Computed values

LaVO3 [Pnma], ε_biax = +1% in the (001) plane by PBEsol → DOS near EF (about ±0.4 eV) 0.493 states/eV per atom, spin polarisation in the vicinity of the Fermi level 96.73 %, largest local spin magnetic moment μ_spin 1.723 μ_B [measured: unstrained LaVO3 (distorted perovskite, Pnma): ordered moment 1.3 μB (for V, neutron scattering)]
Co5Ni2SiGe3 [P-6m2], P = 9 GPa by r2SCAN → DOS near EF (about ±0.4 eV) 0.620 states/eV per atom, spin polarisation in the vicinity of the Fermi level -26.70 %, largest local spin magnetic moment μ_spin 1.155 μ_B
KNi2Hg9 [P6/mmm] by PBE → DOS near EF (about ±0.4 eV) 0.465 states/eV per atom
Ca3Zn4Sb4 [Immm] by revPBE → DOS near EF (about ±0.4 eV) 0.253 states/eV per atom
MnCoSb6 [C2/m] by PBEsol → DOS near EF (about ±0.4 eV) 0.464 states/eV per atom, spin polarisation in the vicinity of the Fermi level -72.22 %, largest local spin magnetic moment μ_spin 2.071 μ_B
WSe3 [P6/mmm] by r2SCAN → DOS near EF (about ±0.4 eV) 0.701 states/eV per atom
ZrWMo2Se2Te6 [Pm], at 2 GPa by LDA → DOS near EF (about ±0.4 eV) 0.432 states/eV per atom
WMo2SnSe8 [P-6m2], at the lattice parameters of WMo2VSe8 by LDA → DOS near EF (about ±0.4 eV) 0.187 states/eV per atom
Nb4Zn3Al6Si3 [Pmm2], ε_biax = +1% in the (010) plane by PBEsol → DOS near EF (about ±0.4 eV) 0.282 states/eV per atom, strain energy 2.151 meV atom⁻¹, mean in-plane stress (negative in compression) 2.391 GPa
TaIr3O8 [Cmmm] by PBEsol → DOS near EF (about ±0.4 eV) 0.345 states/eV per atom
HfZr5N6 [P-6m2], ε_biax = -1% in the (10-10) plane by PBEsol → DOS near EF (about ±0.4 eV) 0.255 states/eV per atom, strain energy 4.565 meV atom⁻¹, mean in-plane stress (negative in compression) -6.117 GPa
HfMo2N3 [Cm] by PW91 → DOS near EF (about ±0.4 eV) 0.293 states/eV per atom
W3Mo5N8 [Cm] by r2SCAN → DOS near EF (about ±0.4 eV) 0.338 states/eV per atom
TaAlN2 [P-6] by LAK → DOS near EF (about ±0.4 eV) 0.156 states/eV per atom
Mo2V2S7Te [P3m1] by PBE+D3(BJ) → DOS near EF (about ±0.4 eV) 0.364 states/eV per atom, spin polarisation in the vicinity of the Fermi level -24.30 %, largest local spin magnetic moment μ_spin 0.766 μ_B
Sn2NbMo2S10 [P-3m1] by r2SCAN → DOS near EF (about ±0.4 eV) 0.386 states/eV per atom
Ta5NbN6 [Cm], under uniaxial strain of +1% in the [100] direction by PBEsol (remark: doubtful) → DOS near EF (about ±0.4 eV) 0.114 states/eV per atom
PdCo [R-3m], -0.75% biaxial strain in the (0001) plane by PBEsol (remark: not the ground state) → DOS near EF (about ±0.4 eV) 1.546 states/eV per atom, largest local spin magnetic moment μ_spin 1.822 μ_B, strain energy 1.880 meV atom⁻¹, mean in-plane stress (negative in compression) -3.172 GPa [measured: unstrained PdCo (phase not stated): ordered moment 2 μB (for Co, neutron diffraction)]
Co3Ni2Si10 [C2/m], +1.5% shear strain between [010] and [001] by PBE → DOS near EF (about ±0.4 eV) 0.207 states/eV per atom
V5B2Si [I4/mcm], +2.4% [100] uniaxial strain, lateral dimensions fixed by PBEsol → DOS near EF (about ±0.4 eV) 0.498 states/eV per atom, strain energy 9.218 meV atom⁻¹, stress along the uniaxial loading direction (positive for tension) 11.09 GPa
PdS2 [Pbca], +2% biaxial strain in the (001) plane by vdW-DF-cx → DOS near EF (about ±0.4 eV) 0.328 states/eV per atom
thiospinel CuTi2S4 by LDA (remark: doubtful) → DOS near EF (about ±0.4 eV) 0.447 states/eV per atom
W2Re2SSe7 [Pm], +3.6% [100] uniaxial strain, lateral dimensions fixed by r2SCAN+D3(BJ) → DOS near EF (about ±0.4 eV) 0.378 states/eV per atom, strain energy 11.91 meV atom⁻¹, stress along the uniaxial loading direction (positive for tension) 5.078 GPa
Pd3Ni4 [R-3m], ferromagnetic by LDA → DOS near EF (about ±0.4 eV) 1.622 states/eV per atom, spin polarisation in the vicinity of the Fermi level -49.55 %, largest local spin magnetic moment μ_spin 0.711 μ_B